First-principles data

compound, space group, case, functional, remark, result, measured
intermetallic Nb₅W₂, I4/mmm, -, HISS, -, theoretical band gap 0.00 eV, -
InAuAs₂ (indium gold arsenide), C2/m, "(010)-oriented surface, t_film = 5.5 Å", rMS-RPBEl, doubtful, density of states within about 0.2 eV of the Fermi level 0.315 states/eV per atom, -
intermetallic Cu₃Sn, P6₃/mmc, "Ge_Cu defect, on 1 of 18 sublattice sites", PBEsol, -, density of states within about 0.4 eV of the Fermi level 0.264 states/eV per atom, -
intermetallic Nb₂Ta₂VAl, C2/m, -, WC, -, theoretical band gap 0.00 eV, -
Sc₂CuSe (scandium copper selenide), P2₁/m, "S_Se defect, on 1 of 8 sublattice sites", r²SCAN, -, lattice constant a 3.715 Å; lattice constant b 3.844 Å; lattice constant c 10.77 Å; mean distance from the doped site to its 6 nearest neighbours 2.638 Å; change in volume per atom -0.904 %, -
LaScNi4, F-43m, "neutral Sc-on-La antisite, 24-atom cell", r²SCAN, -, density of states within about 0.4 eV of the Fermi level 0.710 states/eV per atom, -
MgYCu4, F-43m, "Au substituting for Cu, 1 in 16", HSE06, -, density of states within about 0.4 eV of the Fermi level 0.342 states/eV per atom, -
Bi₂MnMgS₄Br₂, C2/m, "V_Br (q = 0) defect, relative to the pure elements, supercell of 30 atoms", PBEsol, not the ground state, formation energy 3.05 eV, -
intermetallic ScHfIr₂ (100) surface, I4/mmm, t_film = 4.4 Å, PBEsol, -, work function 4.02 eV, -
GeAs₂ (germanium diarsenide), Pbam, "2D sheet, 2 monolayers", r2SCAN+D3(BJ), -, cleavage energy 0.39 J/m2, -
K2Li2SnTe4, Fmm2, "(110) surface, 8.6 Å film", r²SCAN, doubtful: it includes the strain energy of another functional's geometry, surface energy 0.22 J/m2, -
intermetallic MgLa₃Y₂ (101) surface, P4/mmm, t_film = 10.6 Å, BLYP, -, work function 1.89 eV, -
Pu3Ga, Pm-3m, -, EV93, not the ground state, density of states within about 0.2 eV of the Fermi level 2.329 states/eV per atom; mean Fermi velocity 1.260 10⁵ m/s; spin polarisation near the Fermi level 73.01 %; largest spin moment on one atom 5.477 μB, -
PbGe₂F₆, C2/m, "V_F (q = 0) defect (site 1 of 2), 36-site supercell", DSH, -, theoretical gap between filled and empty levels 3.054 eV; net spin moment of the cell 1 μB; largest spin moment on one atom 0.081 μB, -
Hf2S3Te, -, "neutral Te-on-S antisite (site 3 of 3) in a sheet, 36-atom cell, from the pure elements", optB88-vdW, doubtful: it includes the strain energy of another functional's geometry, formation energy 1.45 eV, -
stannite Cu2ZnGeS4, I-42m, "Ir substituting for Cu, 1 in 8", AM05, doubtful: it includes the strain energy of another functional's geometry, substitution energy 2.64 eV, -
intermetallic Mg₃HfNi₄, P4/mmm, "Hᵢ (q = 0) defect, relative to the pure elements, supercell of 32 atoms", r²SCAN, doubtful, formation energy -0.27 eV, -
Ba3Au, Cmcm, "neutral H interstitial, 24-atom cell, Au-rich", MS-B86bl, doubtful: it includes the strain energy of another functional's geometry, formation energy -0.65 eV, -
intermetallic FeRu₃Co₂Ni₂, Fmm2, -, r²SCAN, doubtful, formation energy 0.15 eV/atom, -
Sn3Ge3Si8, P1, "neutral Si vacancy (site 1 of 8), 42-atom cell, from the pure elements", HSE06, doubtful: it includes the strain energy of another functional's geometry, formation energy 3.81 eV, -
CoPt2Ni, R-3m, "(11-20) surface, 6.7 Å film", HISS, -, net magnetic moment 1.00 μB/atom, -
TiCu2Al, Fm-3m, "(110) surface, 8.4 Å film", r²SCAN, -, density of states within about 0.2 eV of the Fermi level 0.590 states/eV per atom, -
Zr₄C₃P, P6₃/mmc, "Hᵢ (q = 0) defect, relative to the pure elements, supercell of 48 atoms", LDA, doubtful: it includes the strain energy of another functional's geometry, formation energy 0.21 eV, -
Zr₃RhN (zirconium rhodium nitride), Cmcm, "(110)-oriented surface, t_film = 9.4 Å", MGGAC, -, work function 3.38 eV, -
YSiO (112̄0) surface, R3̄m, t_film = 9.4 Å, EV93, -, work function 3.09 eV, -
ScZnCrO₄ (scandium zinc chromium oxide), Imma, "S_O defect (next to 2 Cr, 1 Sc and 1 Zn), on 1 of 16 sublattice sites", PBEsol, -, theoretical widest gap near the Fermi level 1.288 eV; theoretical gap between filled and empty levels 1.288 eV, -
Ta₂WMoS₈ (tantalum tungsten molybdenum sulfide), Imm2, "As_S defect (site 4 of 4), on 1 of 16 sublattice sites", vdW-DF2, -, substitution energy 1.87 eV, -
ZrMn₂B₂ (zirconium manganese boride), I4/mmm, "(100)-oriented surface, t_film = 11.8 Å", PBEsol, -, density of states within about 0.2 eV of the Fermi level 0.756 states/eV per atom; spin polarisation near the Fermi level 30.69 %; largest spin moment on one atom 2.495 μB, -
fergusonite gadolinium niobate, -, "Na_Nb defect, on 1 of 4 sublattice sites", HSE06, -, theoretical widest gap near the Fermi level 1.878 eV; theoretical gap between filled and empty levels 0.704 eV; net spin moment of the cell 24 μB; largest spin moment on one atom 6.849 μB, "undoped GdNbO4 (monoclinic fergusonite, C2/c): band gap 4.93 eV (powder, UV-vis diffuse reflectance)"
intermetallic TiRh₂Sn, Immm, -, HSE12, -, density of states within about 0.4 eV of the Fermi level 0.155 states/eV per atom, -
Fe₈Co₂Si (iron cobalt silicide), C2/m, -, PET-OMat-S (machine-learned potential), without LO-TO splitting, highest zone-center phonon frequency 323 cm-1, -
Sc₃Te₂Se₂ (001) surface, C2/m, t_film = 13.6 Å, HISS, -, theoretical band gap 0.00 eV, -